First-principles data

Au2HgSiTe4 [No. 121] by HSE06 -> theoretical bandgap energy 0.00 eV
GaAlP2 [R3m] by PBE+D3(BJ) -> atomic volume 20.3 Å3/atom
PbGe3Se4, 2D form by r²SCAN (remark: doubtful) -> valence band maximum below the vacuum level 4.98 eV
rutile vanadium dioxide by PET-OMat-S (machine-learned potential) (remark: doubtful: it relaxed to a cell whose proportions differ from the given one's by over 8%) -> atomic volume 10.3 Å3/atom; vs experiment: volume = 9.77 Å³/atom (diffraction)
Lu3GaO6 [No. 148], neutral vacancy on the Ga sublattice (site 2 of 2), relative to the pure elements, supercell of 40 atoms by r2SCAN+rVV10 -> E_form 10.03 eV
Cs2NaScF6 [Fm-3m], (110) surface, 12.1 Å film by LDA -> surface formation energy 0.48 J m-2
AuCu3-type YSn3 [Pm-3m], (111) surface, 5.4 Å film by PW91 -> DOS within ~0.2 eV of E_F 0.542 states/eV per atom
C54 titanium disilicide (001) [No. 70], 6.4 Å thick film by GGA-PBEsol -> mean nearest-neighbour distance 2.531 Å, film thickness t from the outermost nuclear positions 4.309 Å, shortest interatomic distance 2.513 Å
CrTaS4 [No. 187], neutral antisite Cr on the Ta sublattice, relative to the pure elements, supercell of 24 atoms by PET-OMat-S (machine-learned potential) (remark: doubtful: it includes the strain energy of another functional's geometry) -> E_form 0.82 eV
TiTa2NbCo8 [No. 156], Al dopant on a Co site (site 1 of 4), x_Al = 12.5% by GGA-PBEsol -> DOS within ~0.4 eV of E_F 1.308 states/eV per atom, spin polarization ratio near the Fermi energy -5.04 %, total magnetization of the cell 1.079 μB, maximum site-projected spin moment 0.521 μB
ZrS2 (zirconium disulfide) [No. 186], 2D form, layer number N = 1 by r2SCAN+rVV10 -> electron affinity 5.32 eV
L12 Fe3Pd [Pm-3m], (111) surface, 4.3 Å film by WC -> magnetic moment 2.26 μB/atom
zinc-blende GaSb [F-43m], (110) surface, 8.6 Å film by LDA -> electron affinity 4.08 eV; vs experiment: electron affinity = 4.06 eV (single crystal, (110) face, photoelectric threshold minus gap)
Si6C5Ge [No. 146] by PBE0 -> theoretical width of the largest electronic gap close to E_F 2.966 eV, theoretical energy gap between occupied and unoccupied states 2.966 eV
Li2Sn5 [P4/mbm] by WC -> DOS within ~0.4 eV of E_F 0.334 states/eV per atom
In3NPSb [No. 156] by GGA-PBEsol -> a-axis length 4.034 Å, unit-cell edge length c 10.41 Å